Calculated properties

We ran DFT (r2SCAN) on the tetragonal Zr₄GeP(100) surface (space group P4/mcc) (terminated by Zr over P) and found that its work function is 2.87 eV.
When the (001) surface of MnFeAl2 (space group Pmmm) (ending in Al over Fe) is calculated with DFT (r2SCAN), the work function is 3.66 eV.
We ran DFT (r2SCAN) on the α-magnesium metal(0001) surface (terminated by Mg over Mg) and found that its work function is 3.81 eV. In experiments on the (0001) surface of Mg (P63/mmc), the work function is 3.84 eV (hcp, (0001) face).
When the (001) surface of Hf3Cu4Si4 (space group Immm) (ending in half a plane of Hf over 2 Cu) is calculated with DFT (r2SCAN), the work function is 4.11 eV.
We ran DFT (r2SCAN) on the orthorhombic GaTb(001) surface (space group Cmcm) (terminated by GaTb over GaTb) and found that its work function is 3.28 eV.
When the (010) surface of LaPd2Ge (space group Pnma) (ending in Pd over LaGe) is calculated with DFT (r2SCAN), the work function is 3.67 eV.
When the tetragonal SnSrP(001) surface (space group P4/nmm) (terminated by SrP over Sn) is calculated with r²SCAN+rVV10, the work function is 3.10 eV.
We ran DFT (r2SCAN) on the tetragonal ZnRuY₂(001) surface (space group P4/mmm) (terminated by Y over Ru) and found that its work function is 3.05 eV.